- Cu3In3Ga2P2S6 (I-42m), light: 638, lifetime: 1, gap: HSE06, bands: semilocal: HSE06, with r²SCAN's spin-orbit correction calculated energy gap of the cell's light-absorbing material 1.59 eV
- tungsten nitride (W3N5) (Cmcm, #63): r²SCAN formation energy per atom -0.4 eV per atom
- BaCrAs (P4/nmm): r²SCAN+rVV10 formation energy per atom -0.8 eV per atom
- magnesium beryllium iron oxide (Mg3BeFe8O16) (P6_3mc, #186): r²SCAN calculated bandgap 0.5 eV
- copper indium oxide (Cu3InO3) (P-1, #2): r²SCAN+rVV10 magnetic moment 0.0 Bohr magnetons per atom
- SbB2CO6 (P-1): r²SCAN+rVV10 formation energy per atom -1.9 eV per atom
- mercury niobium selenide (HgNbSe3) (C2, #5): r²SCAN+rVV10 formation energy per atom -0.6 eV per atom
- SrC2 (P2/c): r²SCAN V/N 17 Å^3/atom [measured: SrC2 (I4/mmm): volume 19.09 Å³/atom (diffraction)]
- Sr2FeOsO6 (I4/m): r²SCAN+U crystallographic density D_x 7.05 g cm⁻³, ΔE vs. competing phases -71 meV atom⁻¹
- FeGeSi (Cmce, #64), (311) surface, non-spin-polarized: r²SCAN specific surface energy 1.6 J/m^2
- Mn22RuB6 (Cm): r²SCAN K_0 126 GPa
- Be6AsP3 (P-3m1, #164): HSE calculated bandgap 1.5 eV
- CoNi2Cu2 intermetallic (R-3m, #166): PBEsol+DMFT at 600 K with a fixed double counting minimum of the magnetic-ion character at the VBM and at the CBM (DMFT, 0 if gapless or if the gap is set by a wide band) 0.00 %
- InAlO (Pm): r²SCAN V/N 16 Å^3/atom
- CsBI4 (Pnma, #62), (001) surface: r²SCAN ionization potential 6.1 eV
- Cd2Ru2O7 (Fd-3m): HSE calculated direct band gap 1.57 eV, crystallographic density D_x 6.92 g cm⁻³, ΔE vs. competing phases -44 meV atom⁻¹
- In2SbTe5 (P1, #1): r²SCAN+rVV10 V/N 35 Å^3/atom
- Na-ordered γ-NaCo2O4: r²SCAN+U largest atomic magnetic moment 1.05 Bohr magnetons, μ_0M 0.00 T, lowest energy among non-FM spin configurations, referenced to FM -18 meV per magnetic atom [measured: Na0.5CoO2 (alloy, Pmmn): ordered moment 0.34 μB (for Co, Co1 site (larger moment), low temperature, neutron diffraction)]
- copper cadmium oxide (CuCd3O4) (Pmma, #51): r²SCAN+U magnetic moment 0.0 Bohr magnetons per atom
- manganese gold silicide (MnAuSi2) (C2/m, #12): r²SCAN crystallographic density D_x 9.48 g cm⁻³, ΔE vs. competing phases 59 meV atom⁻¹, cohesive energy E_c 4.14 eV per atom, N(E_F) 0.20 per eV per atom
- barium strontium bromide (Ba6SrBr14) (R-3, #148), (0001) surface: r²SCAN ionization potential 7.0 eV
- AgBi2SbO6 (P2_1/m, #11): r²SCAN+rVV10 magnetic moment 0.0 Bohr magnetons per atom
- barium ruthenium oxide (BaRuO4) (I4_1/amd, #141): HSE calculated direct band gap 2.32 eV
- CsRb2I2 (P4/nmm): rev-vdW-DF2 crystallographic density D_x 3.01 g cm⁻³, N(E_F) 0.233 per eV per atom
- NaOH (Pbcm, #57): HSE calculated direct band gap 5.39 eV
- WRe3 (P42/mmc): r²SCAN formation energy per atom 0.1 eV per atom
- Mn(O2)(OH)2·4H2O (C2/c, #15): HSE06+D3 largest atomic magnetic moment 2.53 Bohr magnetons, μ_0M 0.00 T, lowest energy among non-FM spin configurations, referenced to FM -60 meV per magnetic atom
- lanthanum zinc rhodium selenide (La2ZnRhSe6) (P1, #1): r²SCAN+rVV10 crystallographic density D_x 6.36 g cm⁻³, ΔE vs. competing phases 68 meV atom⁻¹, cohesive energy E_c 4.65 eV per atom
- strontium ruthenium oxide (SrRuO5) (P6_422, #181): r²SCAN calculated direct band gap 1.15 eV
- cobalt manganese sulfide (CoMn2S3) (I-42d, #122): r²SCAN+rVV10 magnetic moment 0.3 Bohr magnetons per atom
- sodium iron molybdenum oxide (NaFeMoO5) (C2/c, #15): r²SCAN crystallographic density D_x 4.03 g cm⁻³, ΔE vs. competing phases 76 meV atom⁻¹, cohesive energy E_c 5.16 eV per atom
- Si3PF (Cmc2_1, #36): r²SCAN+rVV10 formation energy per atom -0.8 eV per atom